BaAgAuS2 (C2/m), neutral Ba interstitial, 30-atom cell, from the pure elements | HSE (remark: doubtful: it includes the strain energy of another functional's geometry) | defect formation energy: 0.7 eV
La2Rh3Ge (P63/mmc), Al substituting for Ge, 1 in 6 | r²SCAN | substitutional energy: -0.2 eV
gadolinium indium oxide (Gd₃InO₆) (Cmc2₁), In-site Sn, 1/4 substitution | r²SCAN | substitutional energy: 1.2 eV
TaMnNi₅Rh intermetallic (Pmmm) | LDA | calculated E_gap: 0.0 eV
Ti2Ni2AlBi (I-42d) | MACE-MPA-0 (machine-learned potential) | elastic stiffness constant C44: 50.59 GPa | polycrystalline Poisson's ratio ν (Hill average): 0.297 | longitudinal wave velocity of the polycrystalline aggregate: 4.947 km s⁻¹ | polycrystalline shear wave velocity: 2.659 km s⁻¹ | Debye temperature Θ_D from the average sound velocity: 342.0 K
zirconium vanadium oxide (ZrV₂O₇) (Pa-3), vanadium-site Ta, 1/8 substitution | r²SCAN | lattice parameter a: 8.948 Å | ⟨d_NN⟩ (dopant site, 4-fold coordination): 1.835 Å | relative change in mean atomic volume: 1.159 %
TiS₂I₂, 2D sheet | HSE | ionization energy: 6.4 eV
Ta2Fe3Co (R-3m), neutral O interstitial, 24-atom cell | GGA-PBEsol | electronic DOS in a window of about ±0.4 eV centered on the Fermi energy: 1.184 states/eV per atom | spin polarisation near the Fermi level: -6.53 % | net spin magnetization integrated over the cell: 11.32 Bohr magnetons | largest local magnetic moment (spin contribution): 1.287 Bohr magnetons
sodium calcium indium phosphide (Na₃Ca₃InP₄) (P6₃mc), Na-site Li, 1/12 substitution | HSE (remark: doubtful: it includes the strain energy of another functional's geometry) | substitutional energy: -0.2 eV
ZnFePO₅ (P-1), P-site Sb, 1/4 substitution | LDA | calculated max. energy gap near E_F: 0.252 eV | calculated HOMO-LUMO gap: 0.104 eV
stibnite (Sb₂S₃), Sb-site Ta (5-fold site), 1/16 substitution | HSE (remark: doubtful: the moment doesn't fit the electron count, so bands are partly filled on this k-mesh) | calculated max. energy gap near E_F: 0.844 eV | calculated HOMO-LUMO gap: 0.000 eV | net spin magnetization integrated over the cell: 1 Bohr magnetons | largest local magnetic moment (spin contribution): 0.531 Bohr magnetons; vs experiment: undoped Sb2S3 (orthorhombic stibnite, Pnma): band gap = 1.7 eV (single crystal, optical absorption)
tin germanide (SnGe) (Cm) | AM05 | electronic DOS in a window of about ±0.4 eV centered on the Fermi energy: 0.097 states/eV per atom
K₂TeBr₄I₂ (C2/m), (0 0 1)-oriented surface, 19.3 Å slab | r²SCAN | EA: 4.0 eV
CoPtNi₂ intermetallic (I-4m2), (1 0 0)-oriented surface, 3.6 Å slab | HSE | work function: 4.7 eV
K₂Pb₂AsSb (P3m1), (11-20)-oriented surface, 6.6 Å slab | HSE | calculated direct band gap: 0.805 eV
Ta₂CuCo₃Al₃ intermetallic (Amm2) | mBEEF (remark: doubtful: it includes the strain energy of another functional's geometry) | CuCoAl–TaCoAl mixing energy (P-62m endmembers as reference): -9.349 meV/atom